Computed values

crystal, symmetry, system, measured, method, remark, calculated bandgap [eV]
Ag4S3O3, P1, -2% biaxial strain in the (100) plane, -, r²SCANh, doubtful, 0.85
Ta2VCu, P42/mmc, -, -, HSE06 hybrid DFT, -, 0.00
TiB3, C2/m, -, -, HSE06 hybrid DFT, -, 0.00
ordered Cs0.5Rb0.5AuF4, Imm2, -, -, HSE06 hybrid DFT, -, 4.87
GaAl2N3, P3m1, -2% biaxial strain in the (0001) plane, "GaAl2N3 (alloy, P63mc): band gap = 4.87 eV (film, optical transmittance and reflectance)", HSE06 hybrid DFT, -, 4.14
AgZnAsO4, I-4, "+1.5% biaxial strain in (001), no Poisson relaxation", -, HSE06 hybrid DFT, -, 2.87
HfTaAl, Ima2, -, -, HSE06 hybrid DFT, -, 0.00
monoclinic HfO2, P21/c, at 2 GPa, "HfO2 (monoclinic, P21/c) at ambient pressure: band gap = 5.8 eV", EV93, -, 4.50
MgZnO2, C2/m, -, Mg0.5Zn0.5O (alloy): band gap = 4.5 eV (film), HSE06 hybrid DFT, -, 4.03
Li2TiF6, P-31m, -, -, HSE06 hybrid DFT, -, 6.78
Li2YAlSe2S2, C2, -, -, r²SCAN0, -, 4.73
ordered Cd0.25Zn0.75Se, Pm, -, "Cd0.25Zn0.75Se (alloy, F-43m): band gap = 2.46 eV (film, 15 K, photoluminescence)", DSH, -, 2.58
Cu3AlS4, I-42m, under uniaxial strain of +2.25% in the [001] direction, -, DFT-LDA, -, 0.00
Be3CdTe4, Cm, -, -, HSE06 hybrid DFT, -, 2.53
Hf2ZrS5Se, Cm, -, -, HSEsol, -, 1.57
ordered In0.75Ga0.25P0.5As0.5, Amm2, shear strain of +2.25% between the [100] and [010] directions, -, HSE06 hybrid DFT, -, 0.75
W2Ru5Cu, Amm2, -, -, HSE06 hybrid DFT, -, 0.00
LaCuAl2Ga, I4mm, +3% biaxial strain parallel to (001), -, HSE06 hybrid DFT, -, 0.00
Hf2Pt2TlSb, I-42d, on the lattice of Hf2Pt2AlSb, -, HSE06 hybrid DFT, -, 1.16
Zn5SSe4, I-4, -, "ZnS0.2Se0.8 (P63mc): band gap = 2.84 eV (nanostructure, UV-vis absorption edge)", HSE06 hybrid DFT, -, 2.59
Co3NiCu8, P-3m1, -, -, PBEsol+SOC, -, 0.00
trirutile ZnTa2O6, -, under uniaxial strain of -1.5% in the [001] direction, unstrained ZnTa2O6 (Pbcn): band gap = 4.36 eV, AM05, -, 2.95
BaCrNiAs2, I-4m2, at 16 GPa, -, r2SCAN meta-GGA, -, 0.00
beta-GaN, -, under uniaxial strain of +3% in the [111] direction, "unstrained GaN (zincblende, F-43m): band gap = 3.23 eV (298 K)", DFT-LDA, -, 1.82